First-principles data

Crystal; Symmetry; System; Functional; Remark; EA [eV]; measured
ordered In0.5Ga0.5S; -; free-standing 2D crystal; r2SCAN; doubtful; 4.44; -
β-Cu2HgI4; I-42m; (101) surface, 16.7 Å film; PBE; -; 4.41; -
monoclinic WTeSe; No. 6; free-standing 2D crystal, 1 layer; PBE+D3(BJ); doubtful; 4.62; -
CsCl-type caesium iodide (110); No. 221; 6.6 Å film; HSE06; -; 1.39; CsI (Pm-3m): electron affinity 0.1 eV
rhombohedral B4N3P; No. 166; free-standing 2D crystal, 1 layer; PBE+D3(BJ); doubtful; 2.73; -
Bi3SbO2S4; -; free-standing 2D crystal; r2SCAN; doubtful; 3.42; -
tetragonal YAgTe2 (100); No. 113; 10.4 Å film; HSE06; -; 4.41; -
monoclinic ordered Ga0.4Al0.6Sb (010); No. 8; 4.4 Å film; PBE+D3(BJ); -; 3.84; -
monoclinic SnGe2Te3 (010); No. 8; 6.5 Å film; LDA; -; 4.54; -
monoclinic nickel(II) metavanadate; No. 12; free-standing 2D crystal, 1 layer; LDA; -; 5.94; -
gallium monophosphide (110); -; 7.7 Å film; HSE06@PBE; -; 3.93; electron affinity 3.74 eV ((110) face, photoemission ionisation energy less the band gap)
SC16 gallium monoarsenide (110); No. 205; 9.7 Å film; HSE06; -; 4.06; GaAs (F-43m): electron affinity 4.07 eV (single crystal, (110) face, photoelectric threshold minus gap)